DFT results

At the PBEsol+DMFT level, ScNi2Al intermetallic [P4/mmm] shows a highest long-lived on-site d-electron moment in the paramagnetic (PM) phase of 0.071 μB, a max. instantaneous d moment of 0.983 μB and a ratio of the quasiparticle effective mass to the band mass of 1.169.
According to r2SCAN, ZrHfSi2As2 [P4mm] has a basal-plane ρe-ph at room temperature of 13.97 uOhm cm, a phonon-limited resistivity along the c axis at room temperature of 76.58 uOhm cm, an electron-phonon interaction constant lambda of 0.446 and a mean free path le of conduction electrons at room temperature of 8.935 nm.
According to PET-OMAD-S (machine-learned potential), InGa5Bi6 intermetallic [P3m1] (-2% biaxial strain parallel to (0001)) (remark: without LO-TO splitting) has a highest phonon wavenumber at q = 0 (without LO–TO splitting) of 178 1/cm.
At the r2SCAN level, rhombohedral Ca3SiO5 [R3m] (+1% uniaxial strain along [0001], other dimensions held) shows a ⟨dNN⟩ of 1.956 Å, a shortest bond length from Si to its first coordination sphere of 1.623 Å and a maximum first-shell bond length around silicon of 1.660 Å.
At the WC level, the cesium calcium phosphide CsCaP [P4/nmm] (at 2 GPa) shows a calculated minimum direct band gap of 1.701 eV.
According to PBEsol, NaBrF2 [P63/mmc] has an electron band mass of 0.81 m₀.
According to r2SCAN+D4, MgCd3F8 [Immm] (remark: without LO-TO splitting) has a highest phonon wavenumber at q = 0 (without LO–TO splitting) of 494 1/cm.
According to PBEsol, GaAuSe2O8 [C2/m] has a lowest zone-center optical phonon frequency (negative if imaginary) of -83.62 1/cm, a relative permittivity εr (electronic contribution, averaged over directions) of 3.713 and an isotropically averaged refractive index n(λ → ∞) of 1.927.
At the SCAN level, Al2PSb [P3m1] (at 1 GPa) shows an atomic volume of 24.3 Å³ per atom.
According to r2SCAN, CaPdPtGa2 intermetallic [I-4m2] (fixed CaPdCuGa2 cell) has a DOS within ~0.2 eV of EF of 0.467 states/eV per atom, a free-carrier plasma energy averaged over all directions of 5.441 eV, a bare in-plane plasma frequency ωp,ab of 5.513 eV, a c-axis Drude plasma frequency of 5.294 eV, a directionally averaged resistivity–mean free path product of 11.65 10⁻¹⁶ Ω m² and a ρλ perpendicular to the c-axis of 10.73 10⁻¹⁶ Ω m².
According to PBEsol, the silver manganese indium telluride AgMn2InTe4 [I-42m] has an atomic volume of 30.8 Å³ per atom.
According to r2SCAN, Sc6In3PN2 [C2/m] has a DOS within ~0.4 eV of EF of 0.405 states/eV per atom, an ω_max(Γ) of the simulation cell of 448.5 1/cm and an excess enthalpy over a mechanical mixture of R-3m Sc2InN and R-3m Sc2InP of 31.55 meV/atom.
At the MVS level, FeCoNiPt intermetallic [Pmmm] shows a DOS within ~0.4 eV of EF of 0.653 states/eV per atom, a DOS spin polarization near EF of -62.69 % and a largest atomic spin magnetic moment of 3.144 μB.
At the HISS+SOC level, SrCaPt2Mg intermetallic [Imm2] shows a calculated bandgap of 0.00 eV.
At the PBEsol+SOC level, PdNO2F6 [Cmmm] (at 1.5 GPa) shows a DOS within ~0.2 eV of EF of 0.603 states/eV per atom, a largest atomic spin magnetic moment of 0.347 μB and a largest absolute orbital contribution to an atom's magnetic moment of 0.088 μB.
According to rVV10, the indium aluminum gallium selenide In2AlGaSe4 [I-42m] has a heat of formation of -0.59 eV/atom.
At the LDA level, the indium phosphide InP [P4/nmm] (remark: without LO-TO splitting) shows a highest phonon wavenumber at q = 0 (without LO–TO splitting) of 249 1/cm. Experiment gives InP (zincblende, F-43m) a highest zone-centre phonon of 308.2 cm⁻¹ (4.2 K, quoted from earlier work).
According to PBEsol, the barium molybdenum ruthenium arsenide BaMoRuAs2 [I-4m2] has a heat of formation of -0.53 eV/atom.
At the PBEsol level, In4Ga2P3As3 [P3m1] (at 3 GPa) (remark: without LO-TO splitting) shows a highest phonon wavenumber at q = 0 (without LO–TO splitting) of 375 1/cm.
At the HSE06 level, Ni2As [P4/nmm] shows a DOS within ~0.2 eV of EF of 0.577 states/eV per atom.
According to HSE06, HgZn4Se2Te3 [R3m] has an atomic volume of 27.9 Å³ per atom.
According to r2SCAN, the calcium lanthanum aluminum oxide Ca2LaAlO [P4/mmm] has a DOS within ~0.4 eV of EF of 0.260 states/eV per atom.
According to HSE06, the lutetium yttrium oxide LuYO3 [P2/m] has a calculated bandgap of 5.64 eV.
According to HSE06, BaO [F-43m] has a calculated minimum direct band gap of 4.862 eV. Experimentally, BaO (NaCl type, Fm-3m) has a smallest direct gap of 3.98 eV (single crystal, 2 K, direct gap at X point).